Compound; Symmetry; System; Theory; Result; lab value
Pb4SnSe5; R-3m; -; HSE06; "calculated largest gap near EF 0.524 eV; calculated energy gap between occupied and unoccupied states 0.524 eV"; -
orthorhombic Ga3PAs2; C2221; P_As[0] center (site 2 of 2), 24-atom cell; HSE06; "calculated largest gap near EF 1.849 eV; calculated energy gap between occupied and unoccupied states 1.849 eV"; -
monoclinic BaYF5; C2/c; H_F center (2-fold site), 1 in 20; HSE12; "calculated largest gap near EF 7.147 eV; calculated energy gap between occupied and unoccupied states 7.147 eV"; -
monoclinic ordered PbS0.4Se0.6; C2/m; -; HSE06; "calculated largest gap near EF 0.790 eV; calculated energy gap between occupied and unoccupied states 0.790 eV"; -
monoclinic Mg2Zn5O7; C2/m; -; LDA; "calculated largest gap near EF 1.568 eV; calculated energy gap between occupied and unoccupied states 1.568 eV"; -
zircon ScVO4; -; S_O center, 1 in 24; HSE06; "calculated largest gap near EF 3.203 eV; calculated energy gap between occupied and unoccupied states 3.203 eV"; undoped ScVO4 (I41/amd): optical gap 3.49 eV (77 K, lowest band of the luminescence excitation spectrum)
Mo2SSeTe2; -; sheet; LDA; "calculated largest gap near EF 1.234 eV; calculated energy gap between occupied and unoccupied states 1.234 eV"; -
rhombohedral Ag3AuSe2; R32; -; HSE06; "calculated largest gap near EF 0.623 eV; calculated energy gap between occupied and unoccupied states 0.623 eV"; Ag3AuSe2 (I4132): band gap 0.9 eV (powder, diffuse reflectance)
monoclinic Ag2HgGeS3Te; Cm; Cl_Te center, 1 in 4; HSE06; "calculated largest gap near EF 0.672 eV; calculated energy gap between occupied and unoccupied states 0.000 eV"; -
cubic MgIn2Se4; Fd-3m; Sb_Se center, 12.5% Sb; HSE06; "calculated largest gap near EF 0.564 eV; calculated energy gap between occupied and unoccupied states 0.000 eV"; -
Fr2LuAgBr6; Fm-3m; neutral H interstitial, 30-atom cell; HSE06; "calculated largest gap near EF 3.587 eV; calculated energy gap between occupied and unoccupied states 3.587 eV; total spin moment ms of the cell 1 μ_B; largest single-site spin moment (m_max) 0.814 μ_B"; -
monoclinic Pb5Sn2S5Se2; Cm; -; HSE06; "calculated largest gap near EF 0.431 eV; calculated energy gap between occupied and unoccupied states 0.431 eV"; -
monoclinic Pb3Sn3Se2Te4; Cm; Vac_Pb[0] center (site 1 of 3), 36-atom cell; WC; "calculated largest gap near EF 0.407 eV; calculated energy gap between occupied and unoccupied states 0.000 eV"; -
monoclinic In2Ga2AlN5; Cm; -; HSE06; "calculated largest gap near EF 1.914 eV; calculated energy gap between occupied and unoccupied states 1.914 eV"; -
trigonal ScCuSe2; P3m1; As_Se center (3-fold site), 1 in 18; optB88-vdW; "calculated largest gap near EF 0.572 eV; calculated energy gap between occupied and unoccupied states 0.000 eV"; -
rhombohedral Bi2Se3; R-3m; Ga substituting for Bi, 1 in 14; SCAN0; "calculated largest gap near EF 1.963 eV; calculated energy gap between occupied and unoccupied states 1.963 eV"; undoped Bi2Se3 (tetradymite type, R-3m): band gap 0.28 eV
monoclinic Ga3Al2P2As3; Cm; Vac_As[0] center (next to 3 Al and 1 Ga), 30-atom cell; r²SCAN+D4; "calculated largest gap near EF 0.519 eV; calculated energy gap between occupied and unoccupied states 0.221 eV"; -
tetragonal ThNAt; P4/nmm; -; r²SCAN+D3(BJ); "calculated largest gap near EF 2.939 eV; calculated energy gap between occupied and unoccupied states 2.939 eV"; -
monoclinic Al8P2As3Sb3; Cm; Sn_Sb center (site 3 of 3), 1 in 6; HSE06; "calculated largest gap near EF 0.596 eV; calculated energy gap between occupied and unoccupied states 0.000 eV"; -
rutile HfO2; P42/mnm; Vac_Hf[0] center, 24-atom cell; HSE06; "calculated largest gap near EF 3.984 eV; calculated energy gap between occupied and unoccupied states 0.524 eV; total spin moment ms of the cell 3.999 μ_B; largest single-site spin moment (m_max) 0.776 μ_B"; undoped HfO2 (amorphous): band gap 5.7 eV (electron energy loss spectroscopy)
reidite (ZrSiO4); I41/a; C substituting for O, 1 in 16; r²SCANh; "calculated largest gap near EF 2.192 eV; calculated energy gap between occupied and unoccupied states 2.192 eV; total spin moment ms of the cell 2 μ_B; largest single-site spin moment (m_max) 0.953 μ_B"; undoped ZrSiO4 (phase not stated): band gap 6.5 eV (approximate)
monoclinic Ca5MgS6; C2/m; O_i[0] center, 36-atom cell; HSE06; "calculated largest gap near EF 3.593 eV; calculated energy gap between occupied and unoccupied states 3.593 eV"; -
rhombohedral Al4C3; R-3m; -; HSE06; "calculated largest gap near EF 2.176 eV; calculated energy gap between occupied and unoccupied states 2.176 eV"; band gap 2.3 eV (single crystal, optical absorption)
monoclinic Be5Zn5S8Te2; Cm; -; r²SCAN+D4; "calculated largest gap near EF 1.499 eV; calculated energy gap between occupied and unoccupied states 1.499 eV"; -